Simulation summary

Q: What does DFT (LDA) give for PtAlSi (F-43m) (in the PtGaSi lattice)?
A: The calculated band gap is 0.00 eV.

Task: estimate the r2SCAN+D3(BJ) result for Mg2AsPS6 (R3).
Answer: volume per atom 20.9 Å^3/atom

Task: estimate the DFT-PBEsol result for Ir2AuZn3 (Cmmm).
Answer: incompressibility 205 GPa

Q: What does DFT-PBEsol give for Cs2SrZn2Se3S (Cm)?
A: The static relative permittivity is 10.4.

Task: estimate the optB88-vdW result for hexagonal-diamond Ge (P63/mmc) (-1% uniaxial strain along [1-100]).
Answer: calculated band gap 0.00 eV

Q: What does PET-OMat-S (machine-learned potential) give for Hf2Zr2CN3 (P4mm)?
A: The lowest Γ-point phonon frequency excluding acoustic modes (imaginary reported as negative) is 110.2 cm^-1.

Task: estimate the DFT (r2SCAN) result for CaMnSi2O6 (R-3).
Answer: volume per atom 12.6 Å^3/atom
When CaMnSi2O6 (C2/c) is measured, the volume is 11.65 Å³/atom (diffraction).

Q: What does DFT (r2SCAN) give for Zr2TaNbGe2 (Immm) ((001) biaxial strain, ε = +3%)?
A: The longest Nb bond length in the first coordination shell is 2.818 Å and the perpendicular strain ε_⊥ along the (001) normal is -1.597 %.

Q: What does MACE-MPA-0 (machine-learned potential) give for MoPt (Pmma)?
A: The lowest Γ-point phonon frequency excluding acoustic modes (imaginary reported as negative) is 84.87 cm^-1.

Q: What does mBJ give for BaRhSbO6 (P312)?
A: The calculated band gap is 0.90 eV.

Task: estimate the vdW-DF2 result for Ga3BNSb3 (Amm2).
Answer: formation enthalpy 0.15 eV per atom

Q: What does LAK give for alpha-Sn (Fd-3m)?
A: The volume per atom is 38.0 Å^3/atom.
In the lab, it shows a volume of 34.19 Å³/atom (diffraction).

Task: estimate the hybrid DFT (HSE06) result for Cd3Hg2S5 (R3m) (-3% uniaxial deformation along [0001], cell otherwise fixed).
Answer: mean distance to the closest neighbouring atom 2.527 Å, d_min(Hg–first shell) 2.534 Å and longest Hg bond length in the first coordination shell 2.542 Å

Task: estimate the DFT (r2SCAN) result for TiRu2In (Fm-3m).
Answer: formation enthalpy -0.43 eV per atom

Task: estimate the DFT (r2SCAN) result for Ge3Si (Pmma) ((010) biaxial strain, ε = +1.5%).
Answer: calculated lowest direct bandgap 0.706 eV

Task: estimate the DFT-PBEsol result for Li2InGaSe4 (I-4).
Answer: hole effective mass (harmonic mean over directions) 0.464 m0, Hill shear modulus 15.02 GPa, modulus of elasticity (Hill average) 39.52 GPa, elastic tensor component C11 47.32 GPa and elastic tensor component C12 25.76 GPa

Q: What does PET-MAD-S 1.6+D3(BJ) (machine-learned potential) give for InSe (C2/m) ((100) biaxial strain, ε = -1.5%) (remark: doubtful: it relaxed to a cell whose proportions differ from the given one's by over 8%)?
A: The lowest Γ-point phonon frequency excluding acoustic modes (imaginary reported as negative) is 57.35 cm^-1.

Q: What does DFT-PBEsol give for CdCo2P2 (I4/mmm) ((100) biaxial strain, ε = +1.5%)?
A: The average DOS within approximately ±0.2 eV of the Fermi level is 0.615 states/eV per atom, the total energy per atom referenced to zero strain is 4.640 meV atom⁻¹ and the mean biaxial stress (tension positive) is 3.714 GPa.

Task: estimate the DFT (r2SCAN) result for TiNH (F-43m).
Answer: volume per atom 8.4 Å^3/atom

Task: estimate the DFT (r2SCAN) result for IrPdCuAl (F-43m).
Answer: room-temperature resistivity 5.7 micro-ohm cm

Q: What does WC give for Zr2TiAuN (P4/mmm)?
A: The magnetic moment per atom is 0.13 μB/atom.

Q: What does M05-2X give for ReAlGe (P4/nmm)?
A: The calculated band gap is 3.47 eV.

Task: estimate the PET-OMat-S (machine-learned potential) result for YInSSe (R3m) (remark: without LO-TO splitting).
Answer: highest phonon wavenumber at q = 0 (without LO–TO splitting) 231 cm^-1

Task: estimate the SevenNet-l3i5 (machine-learned potential) result for Na3PTe4 (I-43m).
Answer: volume per atom 30.7 Å^3/atom

Q: What does hybrid DFT (HSE06) give for HfVGa (P4/nmm) (remark: doubtful: it includes the strain energy of another functional's geometry)?
A: The formation enthalpy is -0.40 eV per atom.

Task: estimate the DFT (r2SCAN) result for C2GeSi7 (Imm2).
Answer: average DOS within approximately ±0.2 eV of the Fermi level 0.045 states/eV per atom, Hill shear modulus 85.46 GPa, modulus of elasticity (Hill average) 207.1 GPa, Hill-averaged Poisson ratio 0.212, theoretical Vickers hardness (H_v, empirical model) 12.90 GPa and polycrystalline longitudinal sound velocity 8.787 km s⁻¹

Task: estimate the MS-B86bl result for RbGeSbBr6 (P312).
Answer: effective mass of electrons 0.83 m0

Task: estimate the SevenNet-l3i5 (machine-learned potential) result for MnCuP4 (P2/m) (remark: without LO-TO splitting).
Answer: highest phonon wavenumber at q = 0 (without LO–TO splitting) 401 cm^-1

Q: What does DFT (r2SCAN) give for B6AsP3Sb2 (P1)?
A: The calculated lowest direct bandgap is 1.137 eV.

Task: estimate the hybrid DFT (HSE06) result for Mg3ZnO4 (P4/nmm).
Answer: calculated lowest direct bandgap 5.309 eV

Q: What does DFT (r2SCAN) give for NbN (Cm)?
A: The average DOS within approximately ±0.2 eV of the Fermi level is 0.315 states/eV per atom, the mean magnitude of the group velocity on the Fermi surface is 2.820 10⁵ m/s, the ħω_p (directional average) is 2.555 eV and the (ρλ)_avg over directions is 24.34 10⁻¹⁶ Ω m².
Experiment gives NbN (Fm-3m) a plasma energy of 7.17 eV (film, 295 K, Drude-Lorentz fit to published optical spectra).

Task: estimate the DFT (r2SCAN) result for frohbergite (FeTe2) (3 GPa).
Answer: Hill shear modulus 86.14 GPa, modulus of elasticity (Hill average) 205.8 GPa, Hill-averaged Poisson ratio 0.195, polycrystalline longitudinal sound velocity 5.207 km s⁻¹ and isotropic aggregate V_S 3.206 km s⁻¹